With rSCAN, we obtain for MoGeSi [#107] a density of states within about 0.2 eV of the Fermi level of 0.097 states/eV per atom.
Calculations on BeGdZn12 [Fm-3c] with PBE+U yield a lattice constant a of 12.00 Å.
With PET-OMat-S (machine-learned potential), we obtain for MgZnO<sub>2</sub> [#31] an energy relative to the Cm order of 0.913 meV/atom.
Calculations on a sheet of Sn2Pb2P2IBr with DFT-PBEsol (remark: doubtful) yield an electron affinity of 4.33 eV.
Calculations on Ni8GeSi7 [Pm] (+2% biaxial strain in the (100) plane) with DFT-PBEsol yield a density of states within about 0.4 eV of the Fermi level of 0.269 states/eV per atom, an energy relative to the unstrained cell of 8.713 meV/atom and a mean in-plane stress, positive in tension of 5.394 GPa.
Calculations on AlB<sub>3</sub>As<sub>4</sub> [#215] with DFT-PBEsol yield a density of 4.691 g/cm³, a mean distance to the nearest neighbour of 2.157 Å, a lattice constant a of 5.028 Å and a mean distance from the B site to its 4 nearest neighbours of 2.133 Å.
With PBE+D3(BJ), we obtain for ZrCl4 [P2/c] (remark: without LO-TO splitting) a top optical phonon of 396 cm⁻¹.
With DFT-r2SCAN, we obtain for Tl<sub>3</sub>SbS<sub>3</sub> [#160] (+0.75% [11-20] uniaxial strain) a volume of 29.1 Å³ per atom.
With MACE-MPA-0+D3(BJ) (machine-learned potential), we obtain for monoclinic TiNbI8 [C2, No. 5] a lowest optical phonon at the zone centre (negative if imaginary) of 27.85 cm⁻¹.
With DFT-PBEsol, we obtain for Co<sub>3</sub>Al<sub>4</sub> [#8] a volume of 12.7 Å³ per atom.
Calculations on Sr<sub>3</sub>Hf<sub>2</sub>SnO<sub>9</sub> [#164] with DFT (LDA) (remark: doubtful: it includes the strain energy of another functional's geometry) yield an energy of formation of -3.35 eV per atom.
Calculations on LiLu<sub>4</sub>AlSe<sub>8</sub> [#216] (+1.2% (110) biaxial strain) with PET-MAD-S 1.6 (machine-learned potential) yield a volume of 26.0 Å³ per atom.
With DFT-PBEsol, we obtain for Pb<sub>3</sub>S<sub>2</sub>Se [#139] (+1.5% [001] uniaxial strain) a volume of 27.0 Å³ per atom.
Experiment gives unstrained AgTe3 (phase not stated) a band gap of 0 eV (a metal, no gap). Calculations on AgTe<sub>3</sub> [#229] (under uniaxial strain of +1.5% in the [111] direction, other dimensions fixed) with DFT (LDA) yield a computed band gap of 0.00 eV.
In experiments on unstrained Sr3Fe2O5 (Immm), the ordered moment is 2.76 μB (for Fe, 1.4 K, neutron powder diffraction). Calculations on Sr<sub>3</sub>Fe<sub>2</sub>O<sub>5</sub> [#71] (-1% (001) biaxial strain) with DFT-PBEsol yield a density of states within about 0.2 eV of the Fermi level of 0.473 states/eV per atom, a spin polarisation near the Fermi level of -67.57 %, a largest spin moment on one atom of 2.105 μB and a mean in-plane stress, positive in tension of -2.541 GPa.
Calculations on SiGeN<sub>2</sub>F<sub>2</sub> [#65] with DFT (LDA) yield a volume of 9.8 Å³ per atom.
With GFN1-xTB (tight binding), we obtain for Ga<sub>5</sub>AlN<sub>6</sub> [#8] (-2.4% (001) biaxial strain) an energy relative to the unstrained cell of 10.40 meV/atom and a mean in-plane stress, positive in tension of -5.584 GPa.
When PdFe (disordered fcc, Fm-3m) is measured, the saturation moment per atom is 1.5 μB (298 K, atomically disordered). Calculations on PdFe [#166] with DFT-PBE yield a net moment of 1.59 μB per atom.
With DFT-PBEsol, we obtain for AuBSi [P63/mmc] a density of states within about 0.2 eV of the Fermi level of 0.156 states/eV per atom.
With DFT-PBEsol, we obtain for Co<sub>5</sub>Ni [#10] (+1.5% (001) biaxial strain) a lattice constant a of 4.316 Å, a lattice constant b of 2.478 Å, a lattice constant c of 5.946 Å, a density of 9.225 g/cm³, a mean distance to the nearest neighbour of 2.436 Å and a shortest distance from Co to its first shell of neighbours of 2.430 Å.
Experiment gives CdSe (P63mc) a volume of 28.05 Å³/atom (diffraction). With DFT-PBE, we obtain for wurtzite CdSe [#186] a volume of 29.9 Å³ per atom.
With DFT-PBE, we obtain for LaSc<sub>2</sub>AlN<sub>4</sub> [#10] a hole mass (harmonic mean over directions) of 0.414 m_e, a shear modulus (Hill average) of 88.00 GPa, a Young's modulus (Hill average) of 222.9 GPa, a Poisson's ratio (Hill average) of 0.267 and a longitudinal speed of sound in a polycrystal of 7.428 km/s.
Calculations on Ga<sub>3</sub>AlAs<sub>4</sub> [#115] (+1% (001) biaxial strain) with PET-OMat-S (machine-learned potential) yield a volume of 24.0 Å³ per atom.
Calculations on CoFeTiO<sub>5</sub> [#8] with DFT-HSE06 (remark: doubtful: the run may have ended in a false, metastable or unconverged electronic or spin state) yield a net moment of 0.00 μB per atom.